Simulation summary

Formula & Symmetry & Case & Theory & Remark & Result & measured \\
\hline
InGaAl5P7 & R3m, no. 160 & - & PBEsol & - & formation enthalpy -0.5 eV per atom & - \\
Au$_{2}$SiSe$_{3}$ & Cmc2$_{1}$, #36 & using the Ag$_{2}$SiSe$_{3}$ cell parameters & PBEsol & - & harmonic mean of the directional hole effective masses 0.676 m_0 & - \\
BiSnPS$_{6}$ & R3, #146 & - & PBEsol+D3(BJ) & - & calculated energy band gap 0.7 eV & - \\
YCrRh6 & P4/mmm & - & PET-OMat-S (machine-learned potential) & - & elastic constant C$_{44}$ 104.2 GPa; ν$_{VRH}$ 0.275; polycrystalline longitudinal sound velocity 5.378 km/s; transverse acoustic velocity v$_{T}$ in polycrystalline form 2.995 km/s; Debye temperature from elastic constants 402.6 K & - \\
Fe2InN & P63/mmc & - & SevenNet-0 (machine-learned potential) & - & formation enthalpy 0.0 eV per atom & - \\
Cu6PNbS8 & P-4m2 & - & SevenNet-l3i5 (machine-learned potential) & - & Hill-averaged shear modulus G$_{H}$ 12.24 GPa; Hill-averaged Young's modulus 32.13 GPa; elastic constant C$_{11}$ 46.44 GPa; elastic constant C$_{12}$ 24.75 GPa; elastic constant C$_{13}$ 17.65 GPa; elastic constant C$_{33}$ 44.88 GPa & - \\
Ta$_{2}$WS$_{2}$Se$_{4}$ & P3m1, #156 & - & HSE06+D3(BJ) & doubtful: it includes the strain energy of another functional's geometry & formation enthalpy -0.9 eV per atom & - \\
Cd4Mg6TeS3Se6 & Pm & - & HSE06 & - & calculated energy band gap 2.2 eV & - \\
BeZnGe$_{2}$N$_{4}$ & Ama2, #40 & - & r2SCAN & doubtful: two programs disagree under PBEsol & formation enthalpy -0.5 eV per atom & - \\
Mg$_{2}$Hg$_{3}$ZnS$_{6}$ & P3m1, #156 & external pressure of 0.5 GPa & MACE-MPA-0+D3(BJ) (machine-learned potential) & - & average volume per atom 23 Å³ per atom & - \\
TiSHCl & R3m, #160 & - & HSE06+D3(BJ) & - & calculated minimum direct band gap 2.272 eV; harmonic mean of the directional hole effective masses 1.001 m_0 & - \\
Ag$_{13}$In$_{3}$ & Amm2, #38 & - & MACE-MPA-0 (machine-learned potential) & - & lowest optical-branch frequency at the BZ center (negative for an imaginary mode) 53.38 cm-1 & - \\
C$_{16}$H$_{12}$N$_{8}$Te$_{2}$ & P$\bar{1}$, #2 & - & HSE06+D3 & doubtful & effective mass of electrons 5.39 m_0 & - \\
La6As2P3Te & C2/m & - & optB88-vdW & - & average volume per atom 30 Å³ per atom & - \\
Hf2ZrSn2Se10 & P-3m1 & +2% biaxial strain in the (0001) plane & rev-vdW-DF2 & - & average volume per atom 26 Å³ per atom & - \\
Y$_{2}$CoIr$_{2}$Au & C2/m, #12 & - & PBEsol & - & density of states N(E) averaged over approximately E$_{F}$ ± 0.2 eV 0.945 states/eV per atom; spin polarization around the Fermi energy -32.06 %; maximum local spin moment 1.281 μB & - \\
Sr$_{2}$YScCu$_{4}$Zn$_{4}$ & C2/m, #12 & - & HSE06 & - & formation enthalpy -0.2 eV per atom & - \\
ZrWGe & I4/mmm & - & BEEF-vdW & - & density of states N(E) averaged over approximately E$_{F}$ ± 0.2 eV 0.471 states/eV per atom & - \\
RuCo3GeSi3 & R3 & -2% biaxial strain in the (0001) plane & PBEsol & - & perpendicular strain ε$_{⊥}$ along the (0001) normal 1.711 % & - \\
alpha-silver gallium oxide & - & - & r2SCAN & - & lattice constant a 2.984 angstrom; cell parameter along the c axis 18.63 angstrom; ρ$_{calc}$ 7.270 g/cm^3; mean distance to the closest neighbouring atom 2.020 angstrom & a = 2.989, c = 18.534 Å (3-layer polytype, powder) \\
Sr$_{2}$Bi$_{2}$O$_{7}$ & C2/m, #12 & - & HSE06 & - & ρ$_{calc}$ 5.484 g/cm^3; mean distance to the closest neighbouring atom 2.066 angstrom; lattice constant a 7.226 angstrom; unit cell dimension b 10.59 angstrom; cell parameter along the c axis 5.702 angstrom; angle β between the conventional lattice vectors a and c 101.8 deg & - \\
SnGe$_{4}$Te$_{5}$ & Cm, #8 & +2% uniaxial strain parallel to [100] & PBEsol & - & harmonic mean of the directional hole effective masses 0.128 m_0; strain energy per atom 1.509 meV per atom; uniaxial stress (+ tensile, − compressive) 0.920 GPa & - \\
Sr$_{4}$Ni$_{3}$Sb & Pmm2, #25 & - & HISS+SOC & - & density of states N(E) averaged over approximately E$_{F}$ ± 0.2 eV 0.319 states/eV per atom & - \\
TiWO$_{5}$ & Cm, #8 & - & HSEsol & - & calculated energy band gap 2.1 eV & - \\
NbPd$_{2}$ & Immm, #71 & external pressure of 6 GPa & SevenNet-l3i5 (machine-learned potential) & - & average volume per atom 16 Å³ per atom & - \\
FeCo$_{2}$Sn & P4/mmm, #123 & (001)-plane biaxial strain: +1.6% & PBEsol & - & average volume per atom 13 Å³ per atom & - \\
RuCo$_{4}$Al$_{5}$ & Cmmm, #65 & biaxially strained by -2.4% in the (001) plane, cell otherwise fixed & r2SCAN & - & density of states N(E) averaged over approximately E$_{F}$ ± 0.2 eV 0.256 states/eV per atom; strain energy per atom 22.40 meV per atom; mean in-plane stress (negative in compression) -13.15 GPa & - \\
LuScTa$_{2}$O$_{8}$ & P2, #3 & - & r2SCAN & - & average volume per atom 12 Å³ per atom & - \\
LuGa3 & Pm-3m & on the lattice of UGa3 & PBEsol & - & density of states N(E) averaged over approximately E$_{F}$ ± 0.4 eV 0.398 states/eV per atom; highest phonon frequency at q = 0 for the cell used in the calculation 182.0 cm-1 & - \\
SbGaCl$_{6}$ & R$\bar{3}$, #148 & - & SevenNet-0 (machine-learned potential) & - & lowest optical-branch frequency at the BZ center (negative for an imaginary mode) -70.70 cm-1 & - \\
Na$_{2}$BaSiSe$_{4}$ & I$\bar{4}$2m, #121 & - & LDA & doubtful: it includes the strain energy of another functional's geometry & formation enthalpy -1.2 eV per atom & - \\
C$_{16}$H$_{28}$N$_{2}$O$_{2}$Zn & C2, #5 & - & HSE06+D3 & - & calculated energy band gap 4.0 eV & - \\